Simulation summary

PBE run on Ge₂Si₃ (100) in C2/m, 11.4 Å film, hydrogen-capped finished: E_surf with the bulk solid and H₂ molecules as reference states = 0.300 J m-2
PBE+D3 run on Ca₂PbO₄ (calcium plumbate) in Pbam, (010)-oriented surface, 9.9 Å film finished: EA = 3.44 eV
PBE+D3(BJ) run on ZrMo2O8 in P-3m1, sheet, 2 layers finished: CBM effective mass = 0.64 m₀
PBE run on SnPN₃ in Amm2, neutral Cuᵢ center, 30-atom cell finished: maximum change in position of a host atom = 0.380 angstrom
PBE run on Ga₃Al₂As₅ in Cm, Si_{Ga} center (site 2 of 2), 1 in 9 finished: a-axis length = 7.042 angstrom, unit-cell edge length b = 20.36 angstrom, c-axis length = 4.088 angstrom, average distance from the impurity site to the 4 nearest atoms = 2.441 angstrom, volumetric strain based on volume per atom = 0.525 %
HSE06@PBE run on monoclinic ZrO2 in P21/c, (001) surface, 7.8 Å film finished: EA = 2.57 eV [experiment: ZrO2 (phase not stated): electron affinity 2.07 eV]
SCAN run on PtPdNi2Ge4 in Pm (remark: doubtful: it includes the strain energy of another functional's geometry) finished: E_form = -0.47 eV per atom
MACE-MPA-0 (machine-learned potential) run on CoRu (110) in P4/mmm, 10.8 Å film finished: surface formation energy = 2.47 J m-2
vdW-DF-C09 run on InGaO3 in R-3, (0001) surface, 9.4 Å film (remark: doubtful: it includes the strain energy of another functional's geometry) finished: surface formation energy = 1.44 J m-2
PBE run on 2H-MoTe2 in P63/mmc, neutral Mo vacancy, 24-atom cell, Te-rich (remark: doubtful: it includes the strain energy of another functional's geometry) finished: defect formation enthalpy ΔH_f = 2.16 eV
PBE run on phenacite-type germanium nitride (0001), 7.7 Å film finished: calculated lowest direct bandgap = 0.867 eV
r²SCAN run on MoReS₂Se₂ in P1, neutral Moᵢ center, 24-atom cell, from the pure elements (remark: doubtful: it includes the strain energy of another functional's geometry) finished: defect formation enthalpy ΔH_f = 2.33 eV
PBE run on Na₂TaNbO₆ (112̄0) in R3̄, 8.2 Å film finished: EA = 3.98 eV
PBEsol run on TiTaSi₄ (110) in F222, 6.2 Å film finished: average nearest-neighbor distance = 2.438 angstrom, film thickness t from the outermost nuclear positions = 5.537 angstrom, minimum interatomic distance = 2.369 angstrom
r²SCAN run on HfZr₅N₄ in Pm finished: density of states N(E) averaged over approximately E_F ± 0.4 eV = 0.413 states/eV per atom, ΔE_mix vs. R3̄m Hf₃N₂ and R3̄m Zr₃N₂ = -0.226 meV/atom
PBE run on D019 trititanium aluminide (0001), 4.6 Å film (remark: doubtful: it includes the strain energy of another functional's geometry) finished: surface formation energy = 1.94 J m-2
PBEsol run on ZrTi₂N₃ (010) in Immm, 8.8 Å film (remark: doubtful: it includes the strain energy of another functional's geometry) finished: surface formation energy = 1.54 J m-2
PBEsol run on NiAs-type chromium monotelluride finished: density of states N(E) averaged over approximately E_F ± 0.2 eV = 0.682 states/eV per atom, average band velocity magnitude at E_F = 3.693 10⁵ m/s, spin polarization near the Fermi level = 38.67 %, maximum site-projected spin moment = 3.376 μ_B [experiment: ordered moment 2.45 μB (NiAs type, for Cr)]
revTPSS run on Cd₂PI in P3m1, neutral Pᵢ center, 36-atom cell, from the pure elements (remark: doubtful: it includes the strain energy of another functional's geometry) finished: defect formation enthalpy ΔH_f = 1.30 eV
MACE-MPA-0 (machine-learned potential) run on Cd₂SeTe (112̄0) in P3m1, 4.4 Å film finished: surface formation energy = 0.15 J m-2
LDA run on ZrTiS₂Se₂ in P3̄m1, neutral V_{S} center, 24-atom cell (remark: doubtful) finished: density of states N(E) averaged over approximately E_F ± 0.4 eV = 0.478 states/eV per atom
PBEsol run on HfZrTiGeO₈ in I4̄ finished: calculated max. energy gap near E_F = 3.210 eV, calculated electronic gap between occupied and empty levels = 3.210 eV
r²SCAN run on Zr2CSe in R-3m, Pb substituting for Zr, 1 in 14 finished: density of states N(E) averaged over approximately E_F ± 0.4 eV = 0.262 states/eV per atom
LDA run on Hf2Si in I4/mcm finished: density of states N(E) averaged over approximately E_F ± 0.2 eV = 0.406 states/eV per atom
PET-MAD-S 1.6 (machine-learned potential) run on K₃AuSi₃Ge in Pmn2₁ finished: cell volume per atom = 29.4 Å³ per atom
r²SCAN run on La3Sc in Imm2, (100) surface, 9.0 Å film finished: density of states N(E) averaged over approximately E_F ± 0.2 eV = 1.557 states/eV per atom
PBE run on TaWMo (010) in Fmm2, 11.5 Å film finished: surface formation energy = 2.81 J m-2
PBE+D3(BJ) run on BiSb₃Se₄Te₂ in Pm, 2D form, 1 layer finished: CBM effective mass = 0.10 m₀
r2SCAN+rVV10 run on ZrNCl (zirconium nitride chloride) in R3̄m finished: calculated electronic band gap = 2.05 eV [experiment: band gap 3.0 eV]
RPBE run on MoWN₂ in P3m1 finished: density of states N(E) averaged over approximately E_F ± 0.4 eV = 0.390 states/eV per atom
HSE06@PBE run on Al₆C₃SeS₂, thin film exposing the (101̄0) face, about 10 Å thick ({11-20} on the underlying hexagonal axes) finished: EA = 2.88 eV
PBEsol run on MnP-type tungsten phosphide (100), 11.5 Å film finished: calculated electronic band gap = 0.00 eV [experiment: bulk WP (Pnma): band gap 0 eV (a metal, no gap)]